First-principles data

PET-OMat-S (machine-learned potential) gives Zn3HgS4 [Pmm2] a cell volume per atom of 21.7 Å³/atom.
PBEsol gives Pt3B2 [Imma] a cell volume per atom of 12.4 Å³/atom.
r2SCAN predicts that CoNiAlSi2 [P21/m] has a cell volume per atom of 12.3 Å³/atom.
PBEsol predicts that Sc6IrCo5 [Cmmm] (+3% uniaxial strain parallel to [001]) has a cell volume per atom of 15.0 Å³/atom.
r2SCAN predicts that InAl5As4P2 [P3m1] has a cell volume per atom of 22.9 Å³/atom.
HSE06 predicts that SnSe3 [P4/nmm] has a cell volume per atom of 26.2 Å³/atom.
optB86b-vdW gives Co3Si [Pm-3m] (spin-polarized, FM) a cell volume per atom of 10.3 Å³/atom.
PET-OMat-S (machine-learned potential) predicts that In3Al2Sb2As3 [Imm2] ((010) plane strained biaxially by +1%) has a cell volume per atom of 30.0 Å³/atom.
PET-MAD-S 1.6 (machine-learned potential) predicts that Ti2W2Cu3 [P3m1] has a cell volume per atom of 14.0 Å³/atom.
HISS predicts that SrMg2Hg2 [I4/mmm] ((100) plane strained biaxially by +1.6%) has a cell volume per atom of 27.5 Å³/atom.
MACE-MPA-0 (machine-learned potential) gives Co2PdFe4 [I4mm] a cell volume per atom of 12.4 Å³/atom.
HSE06 gives Zr3ScPt4Pd8 [I4/mmm] a cell volume per atom of 15.9 Å³/atom.
In experiments on unstrained Mg14Si5O24 (Pbam), the volume is 9.72 Å³/atom (diffraction). PBEsol predicts that Anh-B (Mg14Si5O24) ((001) plane strained biaxially by +1%) has a cell volume per atom of 9.9 Å³/atom.
PET-OMat-S (machine-learned potential) predicts that Ba3NiO4 [R-3c] has a cell volume per atom of 19.2 Å³/atom.
As measured, CdGeO3 (C2/c) at ambient pressure has a volume of 12.98 Å³/atom (diffraction). rSCAN gives CdGeO3 [R-3c] (under an applied pressure of 5 GPa) a cell volume per atom of 10.2 Å³/atom.
PBEsol gives HgZn4As3 [R-3m] a cell volume per atom of 19.9 Å³/atom.
SevenNet-l3i5 (machine-learned potential) predicts that SnGe3S4 [Pmmm] (under an applied pressure of 1 GPa) has a cell volume per atom of 21.1 Å³/atom.
r2SCAN predicts that Zr2Nb2Si3 [C2/m] has a cell volume per atom of 18.0 Å³/atom.
PET-OMat-S (machine-learned potential) gives NbPt2Al3 [P4/mmm] a cell volume per atom of 15.4 Å³/atom.
SevenNet-0 (machine-learned potential) gives IrPd [I41/amd] a cell volume per atom of 14.8 Å³/atom.
rev-vdW-DF2 gives Sn4Cd4Te3Se5 [Cmm2] a cell volume per atom of 30.8 Å³/atom.
PET-MAD-S 1.6+D3(BJ) (machine-learned potential) predicts that C12H4P2Se2 [P-1] (under an applied pressure of 4 GPa) has a cell volume per atom of 11.4 Å³/atom.
MACE-MPA-0 (machine-learned potential) gives CrIr3Rh2 [Amm2] a cell volume per atom of 13.9 Å³/atom.
SevenNet-l3i5 (machine-learned potential) predicts that Mg2NbSb3 [Cmcm] has a cell volume per atom of 24.2 Å³/atom.